Task: estimate the DFT (PBEsol) result for Al5 C3 N1 (space group P6₃/mmc, #194).
Answer: calculated smallest direct gap 2.051 eV

Task: estimate the PBE+U result for GdFeCo3C (space group P6/mmm).
Answer: energy of formation -0.16 eV per atom

Q: What does PET-OMat-S (machine-learned potential) give for B5 C1 Hf2 Zr4 (space group P3m1, #156) (uniaxial [0001] strain of -3%, laterally clamped)?
A: The energy relative to the unstrained cell is 9.209 meV/atom and the uniaxial stress, positive in tension is -6.916 GPa.

Task: estimate the SevenNet-l3i5 (machine-learned potential) result for La1 Nb1 O6 Pb2 (space group Fm3̄m, #225).
Answer: volume 16.4 Å³ per atom

Task: estimate the PET-OMat-S (machine-learned potential) result for Ga2 Ge1 Mn1 O6 (space group P6̄m2, #187).
Answer: elastic constant C11 203.6 GPa, elastic constant C12 222.7 GPa, elastic constant C13 56.15 GPa, elastic constant C33 120.2 GPa and elastic constant C44 45.99 GPa

Task: estimate the r2SCAN meta-GGA result for BaMnF6 (space group Cmme).
Answer: largest spin moment on one atom 3.060 μB

Task: estimate the DFT (PBEsol) result for Hf1 O6 Sr2 Ti1 (space group I4/m, #87) (under biaxial strain of +1.2% in the (001) plane).
Answer: lattice constant a 5.668 Å, lattice constant c 7.986 Å, density 6.442 g/cm³, mean distance to the nearest neighbour 2.105 Å, shortest distance from Ti to its first shell of neighbours 1.945 Å and longest distance from Ti to its first shell of neighbours 1.980 Å

Q: What does DFT (PBE) give for Mn3Fe4Ni (space group C2/m) (remark: doubtful)?
A: The density of states within about 0.2 eV of the Fermi level is 1.180 states/eV per atom, the spin polarisation near the Fermi level is 12.97 % and the largest spin moment on one atom is 2.385 μB.

Task: estimate the DFT (PBEsol) result for C1 Hf1 Si1 Ti1 (space group Pmn2₁, #31) (+2.4% biaxial strain in (001), no Poisson relaxation).
Answer: mean distance to the nearest neighbour 2.258 Å, shortest distance from Ti to its first shell of neighbours 2.121 Å and longest distance from Ti to its first shell of neighbours 2.703 Å

Q: What does DFT (PBE) give for FeSi-type cobalt monogermanide (at 15 GPa) (remark: without LO-TO splitting)?
A: The top optical phonon is 321 cm⁻¹.

Q: What does r2SCAN meta-GGA give for Ru4GeSi3 (space group R3)?
A: The volume is 13.4 Å³ per atom.

Q: What does r2SCAN meta-GGA give for CuAu-ordered GaAlN₂ (space group P4̄m2, #115)?
A: The volume is 10.9 Å³ per atom.

Task: estimate the rigid-ion Morse (force field) result for Ge1 O4 Si1 (space group Cmmm, #65) (under biaxial strain of -2% in the (001) plane).
Answer: volume 8.7 Å³ per atom

Q: What does DFT (PBEsol) give for stannite copper manganese tin sulfide?
A: The net moment is 0.60 μB per atom.
As measured, Cu2MnSnS4 (I-42m) has a saturation moment per atom of 0.5875 μB (in a saturating field, 1.4 K, vibrating-sample magnetometry).

Task: estimate the MACE-MPA-0+D3(BJ) (machine-learned potential) result for Hf1 O6 Sr2 Zr1 (space group P4/mcc, #124).
Answer: volume 13.9 Å³ per atom

Task: estimate the DFT (PBEsol) result for MgCNi3 (space group Pm-3m) (at 3 GPa).
Answer: volume 10.6 Å³ per atom

Q: What does DFT (PBE) give for SrHfO3 (space group Amm2)?
A: The calculated band gap is 3.76 eV.
Measurements on SrHfO3 (cubic perovskite, Pm-3m) find a band gap of 6.1 eV.

Q: What does DFT (PBEsol) give for hcp Tm (space group P63/mmc) (-1% uniaxial strain along [11-20])?
A: The net moment is 1.10 μB per atom.
Measurements on unstrained Tm (P63/mmc) find a saturation moment per atom of 7.12 μB (observed saturation moment).

Q: What does DFT (PBE) give for Pb6HgZnSe8 (space group P2/m) (+2.4% biaxial strain in the (001) plane, other dimensions held)?
A: The mean distance to the nearest neighbour is 2.786 Å, the shortest distance from Hg to its first shell of neighbours is 2.531 Å and the longest distance from Hg to its first shell of neighbours is 2.531 Å.

Task: estimate the DFT (PBEsol) result for silver cobalt oxide (space group R3̄m, #166) (remark: doubtful).
Answer: lattice constant c 18.31 Å and mean distance from the Ag site to its 6 nearest neighbours 2.631 Å
Experiment gives it a = 2.873, c = 18.336 Å (3-layer polytype, powder).

Q: What does PET-MAD-S 1.6 (machine-learned potential) give for As2 Ga3 Sb1 (space group P3m1, #156) (under biaxial strain of -1% in the (0001) plane)?
A: The energy relative to the unstrained cell is 2.047 meV/atom and the mean in-plane stress, positive in tension is -1.354 GPa.

Task: estimate the GW (G0W0@LDA) result for zincblende gallium nitride.
Answer: calculated smallest direct gap 3.037 eV
Measurements on it find a band gap of 3.3 eV (zincblende, 0 K, direct).

Task: estimate the DFT (PBE) result for CuPt-ordered InGaSb₂ (space group R3m, #160) (under biaxial strain of -1.6% in the (0001) plane).
Answer: energy relative to the unstrained cell 5.518 meV/atom and mean in-plane stress, positive in tension -1.525 GPa

Q: What does MACE-MPA-0 (machine-learned potential) give for Cu1 Mg1 O2 (space group Ama2, #40) (remark: without LO-TO splitting)?
A: The top optical phonon is 559 cm⁻¹.